{"compound": "InGeSe", "space_group": "R-3m", "method": "vdW-DF3-opt2", "magnetic moment per atom [μ_B/atom]": 0.0}
{"compound": "Nb3Ba4O10", "space_group": "No. 139", "method": "r2SCAN meta-GGA", "mean atomic volume [Å3/atom]": 15}
{"compound": "ErUPt6", "space_group": "P4/mmm", "system": "(100) surface", "method": "r2SCAN+rVV10", "surface energy σ [J/m²]": 2.3}
{"compound": "Sc3As2S", "space_group": "No. 12", "method": "r2SCAN+rVV10", "bulk modulus [GPa]": 98}
{"compound": "MgSiO3 perovskite", "system": "temperature: 300, grain: 1000", "method": "HSE06 hybrid DFT", "component of the lattice thermal conductivity tensor along c at 300 K (DFT-HSE06, BTE) [W/mK]": 16.54, "experimental value": "thermal conductivity = 5.1 W/(m K) (perovskite, 300 K, dense body)"}
{"compound": "Sb2TeS2", "space_group": "C2/m", "method": "r2SCAN+rVV10", "magnetic moment per atom [μ_B/atom]": 0.0}
{"compound": "Co2Pr5B6", "space_group": "No. 166", "method": "r2SCAN, with independent particles", "imaginary part of the film's refractive index at 193 nm": 1.81, "film n at 193 nm": 1.33, "layer thickness d (OD = 3, λ = 193 nm) [nm]": 61}
{"compound": "hardystonite (ZnCa2Si2O7)", "method": "r2SCAN meta-GGA", "clamped-ion permittivity ε∞ computed with the r2SCAN functional": 2.88}
{"compound": "In3Ir2Li3", "space_group": "No. 160", "method": "the Boltzmann equation for a metal (r2SCAN, scaled by Ziman's formula, with PBEsol's spin-orbit correction)", "phonon-limited resistivity at 77 K from the Ziman formula (r2SCAN, including any spin-orbit correction) [μΩ-cm]": 2.99}
{"compound": "MgCd2Se3", "space_group": "Imm2", "system": "temperature: 300, mass of: Mg, mass: 112.4", "method": "Boltzmann equation in r2SCAN+rVV10, with Mg's mass set to 112.4", "directionally averaged κL at 300 K from the r2SCAN phonon BTE with one element's mass altered [W/mK]": 6.81, "phonon thermal conductivity κph in the highest-κ direction at 300 K, from the Boltzmann equation with r2SCAN and a modified mass for one element [W/mK]": 7.24, "r2SCAN BTE phonon thermal conductivity κph in the direction of poorest heat conduction at 300 K, with one element assigned a different mass [W/mK]": 6.20, "r2SCAN-BTE phonon thermal conductivity anisotropy factor (highest/lowest direction) at 300 K after changing the atomic mass of one element": 1.17, "κ_lat (avg., isotopically pure, 300 K, r2SCAN-BTE, mass of one element modified) [W/mK]": 6.99, "mean relative phonon linewidth at 300 K (BTE, r2SCAN, one element's mass changed) [%]": 2.22}
{"compound": "Mn6ScGe6", "space_group": "No. 191", "method": "r2SCAN meta-GGA", "mean atomic volume [Å3/atom]": 14, "experimental value": "volume = 14.33 Å³/atom (diffraction)"}
{"compound": "BaGa2O(PO4)2", "space_group": "C2", "method": "r2SCAN+U", "bulk modulus [GPa]": 67}
{"compound": "YSr2SbO6", "space_group": "No. 225", "method": "r2SCAN meta-GGA", "mean atomic volume [Å3/atom]": 14}
{"compound": "Re2Nb3C", "space_group": "No. 213", "method": "r2SCAN meta-GGA", "mean atomic volume [Å3/atom]": 15}
{"compound": "Ca7Ge3N2", "space_group": "No. 65", "method": "r2SCAN meta-GGA", "heat of formation [eV atom⁻¹]": -0.9}
{"compound": "ordered HgSe0.25S0.75", "space_group": "No. 160", "method": "r2SCAN meta-GGA", "bulk modulus [GPa]": 56}
{"compound": "VTi6O12", "space_group": "No. 1", "method": "r2SCAN+U", "mean atomic volume [Å3/atom]": 10}
{"compound": "In4Se3S2", "space_group": "C2/m", "method": "r2SCAN+rVV10", "mean atomic volume [Å3/atom]": 24}
{"compound": "half-Heusler TiNiSn", "space_group": "F-43m", "method": "r2SCAN meta-GGA", "theoretical energy band gap [eV]": 0.5}
{"compound": "Sn2TiO4", "space_group": "No. 135", "system": "temperature: 300, mass of: Sn, mass: 40.0", "method": "Boltzmann equation in r2SCAN+U, with Sn's mass set to 40", "fraction of κL due to wave-like tunneling at 300 K from the r2SCAN+U Boltzmann transport equation with one element's atomic mass altered [%]": 11.22, "four-phonon scattering fraction for heat-carrying phonons at 300 K (BTE, r2SCAN+U, one element's mass changed) [%]": 10.2, "mean free path above which phonons carry half of the heat at 300 K (Boltzmann transport equation, r²SCAN+U, altered mass for one element) [nm]": 47.4, "a-axis lattice thermal conductivity at 300 K (BTE, r2SCAN+U, atomic mass of one element modified) [W/mK]": 3.95, "κph along b (300 K, Peierls–Boltzmann equation, r²SCAN+U, mass substitution on one element) [W/mK]": 3.95, "r²SCAN+U Boltzmann transport lattice thermal conductivity κ_lat along c at 300 K with one element assigned a different mass [W/mK]": 8.30}
{"compound": "CrAl7", "space_group": "Fm-3m", "method": "r2SCAN meta-GGA", "ρ [g cm⁻³]": 3.21, "energy above the convex hull of competing phases [meV atom⁻¹]": 43, "cohesive energy [eV atom⁻¹]": 3.64, "density of states at the Fermi level [per eV per atom]": 0.39, "experimental value": "CrAl7 (orthorhombic): density = 3.027 g/cm³ (X-ray)"}
{"compound": "Ga4V2O9", "space_group": "P-3c1", "method": "Boltzmann equation in r2SCAN+U", "remark": "without scattering by spins", "lattice thermal conductivity anisotropy κ_max/κ_min at 300 K (r2SCAN+U, BTE)": 1.63, "minimum over directions of the lattice thermal conductivity κl at 300 K from Boltzmann transport using r2SCAN with a Hubbard U correction [W/mK]": 4.78, "average κ_lat (r2SCAN+U, 300 K) [W/mK]": 5.78}
{"compound": "Mn5Na4O12", "space_group": "No. 5", "method": "r2SCAN meta-GGA", "shear modulus [GPa]": 44, "modulus of elasticity [GPa]": 115}
{"compound": "(111)-oriented Ta4GeB surface", "space_group": "No. 124", "method": "r2SCAN meta-GGA", "E_vac − EF [eV]": 3.9}